Crystal, Symmetry, System, Method, Remark, Result, experiment
Ag1 Ca1 S3 Y1, C2/m, -, HSE06, -, calculated direct band gap 1.650 eV, -
Ag2 La1 Pd1, R3m, -, optB88-vdW, -, D(E) averaged from about 0.2 eV below to about 0.2 eV above EF 0.476 states/eV per atom; mean Fermi speed 5.328 10⁵ m/s, -
Al1 Mo1 N2 Ti2, Imm2, -, HSE06, without LO-TO splitting, ω_max(Γ) 707 cm-1, -
CaAg2In, Fm-3m, -, PBEsol, -, bulk elastic modulus 65 GPa, -
rhombohedral perovskite LaCuO3, -, -, LDA, -, D(E) averaged from about 0.2 eV below to about 0.2 eV above EF 0.273 states/eV per atom, -
V3Se2, I4/mmm, -, rVV10, -, D(E) averaged from about 0.2 eV below to about 0.2 eV above EF 0.684 states/eV per atom; isotropic shear modulus μ (Hill approximation) 34.08 GPa; VRH-averaged elastic modulus E 87.80 GPa; C11 240.1 GPa; C12 71.05 GPa; C13 16.64 GPa, -
N3 Nb1 Ta1 V1, Cm, -, r2SCAN, -, a-axis lattice constant 7.502 Å; lattice constant b 2.896 Å; c lattice constant 5.721 Å; calculated density 10.03 g/cm3; average nearest-neighbor distance ⟨dNN⟩ 2.144 Å; lattice parameter β (conventional cell) 102.3 deg, -
vacancy-ordered double perovskite rubidium hexabromotellurate(IV), -, -, PBEsol+D3(BJ), -, cell volume per atom 30.8 Å³/atom, -
BaNiO3, P63mc, "+3% uniaxial strain along [11-20], other dimensions held", mBEEF, -, ΔE vs. the undeformed cell 5.048 meV atom⁻¹; stress along the uniaxial loading direction (positive for tension) 4.114 GPa, -
Ag1 Al3 Fe1 Mn1, I4/mmm, -, PBEsol, -, cell volume per atom 13.3 Å³/atom, -
ordered CdS0.25Se0.75, Pm, "(001) biaxial strain, ε∥ = +1.6%, ε⊥ = 0", PET-OMat-S (machine-learned potential), -, ΔE vs. the undeformed cell 4.757 meV atom⁻¹; mean in-plane normal stress in the tension-positive convention 1.578 GPa, -
Al1 Au1, Pnma, -, SevenNet-0 (machine-learned potential), doubtful: it relaxed to a cell whose proportions differ from the given one's by over 8%, frequency of the lowest Γ-point optical mode (negative values denote imaginary frequencies) 40.97 cm-1, -
B2 Mo2 W1, P4/mbm, -, PET-MAD-S 1.6 (machine-learned potential), -, C44 163.2 GPa; Poisson's ratio (Voigt–Reuss–Hill average) 0.238; aggregate compressional wave velocity VP 6.336 km/s; transverse elastic wave velocity in the polycrystal 3.716 km/s; ΘD (elastic) 543.9 K, -
Ba1 Mg1 Si3, I-4m2, -, OFR2, -, cell volume per atom 22.0 Å³/atom, -
Hf1 Te1, P-6m2, -, TM, -, calculated band gap 0.00 eV, -
ordered Mg0.5Zn0.5Te, I-42d, +0.5% biaxial strain parallel to (110), HSEsol+SOC, without LO-TO splitting, ω_max(Γ) 262 cm-1, -
V1 W1, Pm-3m, -, PET-OMAD-S (machine-learned potential), -, energy relative to the Cmmm phase -13.92 meV atom⁻¹, -
CaLa2Ga3, P4/mmm, -, r2SCAN, -, frequency of the lowest Γ-point optical mode (negative values denote imaginary frequencies) 58.05 cm-1, -
Cd1 In1 Ir4 Si2 Sr4, I4mm, -, HSE06, -, cell volume per atom 24.5 Å³/atom, -
As1 Pd1 Sb1, Pmn21, +1.6% biaxial strain parallel to (001), HISS, -, calculated band gap 0.00 eV, -
ordered In0.25Ga0.5Al0.25As, Pmm2, -0.8% biaxial strain parallel to (001), HSE06, -, cell volume per atom 24.0 Å³/atom, -
In1 Zr2, I4/mmm, -, PET-OMAD-S (machine-learned potential), without LO-TO splitting, ω_max(Γ) 158 cm-1, -
Cs1 I1 K2 O1, P4/mmm, -, HSE06, -, E_f -1.26 eV atom⁻¹, -
Ni1 O6 Sr1 Te1, P312, +2.4% biaxial strain parallel to (0001), r2SCAN, without LO-TO splitting, ω_max(Γ) 687 cm-1, -
ordered GaP0.875As0.125, R3m, lattice parameters set to Al8P7As values, r2SCAN, -, average nearest-neighbor distance ⟨dNN⟩ 2.375 Å; Ga-site bond length averaged over the 4 nearest neighbours 2.383 Å, -
TiNbGe, P-62m, -, SOGGA, -, E_f -0.66 eV atom⁻¹, -
dimagnesium silicide (Mg2Si), Fm-3m, +3% biaxial strain parallel to (110), PBEsol, -, cell volume per atom 22.1 Å³/atom, unstrained Mg2Si (Fm-3m): volume 21.22 Å³/atom (diffraction)
SrCaRh3Mg, R3m, -, rev-vdW-DF2, doubtful: it includes the strain energy of another functional's geometry, alloy formation enthalpy from the R-3m parent compounds Ca2Rh3Mg and Sr2Rh3Mg 8.666 meV atom⁻¹, -
tungsten mononitride (WN), Cm, -, TPSS, -, cell volume per atom 10.9 Å³/atom, WN (P-6m2): volume 10.23 Å³/atom (diffraction)
hcp Co, P63/mmc, -, EAM (force field), without LO-TO splitting, ω_max(Γ) 320 cm-1, -
Al4P2AsSb, Amm2, -, PBEsol on HSE06 bands+SOC, -, "isotropically averaged electron mobility μe at room temperature 697.6 cm²/Vs; μn (∥ strain plane, avg., 300 K) 563.0 cm²/Vs; 300 K electron mobility, perpendicular to the plane of strain 966.8 cm²/Vs; one-third of the trace of the hole mobility tensor at room temperature 330.8 cm²/Vs; μp (∥ strained plane, avg., 300 K) 399.5 cm²/Vs; μh (300 K, perpendicular to the strained plane) 193.3 cm²/Vs", -
Cu1 Mn1 Zn6, P4/mmm, -1% biaxial strain parallel to (001), r2SCAN+rVV10, -, D(E) averaged from about 0.2 eV below to about 0.2 eV above EF 0.278 states/eV per atom; spin polarisation in the vicinity of the Fermi level -24.78 %; maximum local spin moment 3.616 μ_B; mean in-plane normal stress in the tension-positive convention -0.223 GPa, -